CsBaP7 (P21/m) by r²SCAN+rVV10 => enthalpy of formation -0.6 eV per atom
C7Hf9Pb3 (P3m1, trigonal), no spin by r²SCAN+rVV10 => enthalpy of formation -0.9 eV per atom
alpha-PbO2 (Pbcn) by r²SCAN+rVV10 => enthalpy of formation -1.0 eV per atom; vs measured: formation enthalpy -265.8 kJ/mol (α, 298 K)
AgF4Rh (P21/c, monoclinic) by r²SCAN => enthalpy of formation -1.6 eV per atom
TlPb2Cl2F5 (C2/m) by r²SCAN+rVV10 => enthalpy of formation -2.0 eV per atom
C15 Rh2Y by GGA-PBE => enthalpy of formation -0.7 eV per atom; vs measured: formation enthalpy -196.2 kJ/mol (powder, direct synthesis calorimetry at 1473 K)
BaGeLi2 (Pmmn, orthorhombic) by GGA-PBE => enthalpy of formation -0.4 eV per atom
rocksalt NSc (Fm-3m, cubic) by GGA-PBE => enthalpy of formation -1.9 eV per atom; vs measured: formation enthalpy -285 kJ/mol (298 K)
Ac3SbSe3 (Cc, monoclinic) by r²SCAN+rVV10 => enthalpy of formation -2.1 eV per atom
BaGeO6Te (P312, trigonal) by r²SCAN+rVV10 => enthalpy of formation -2.0 eV per atom
delafossite AlAuO2 (R-3m, rhombohedral) by r²SCAN => enthalpy of formation -2.1 eV per atom
B2P4W (P63mc, hexagonal) by r²SCAN => enthalpy of formation -0.4 eV per atom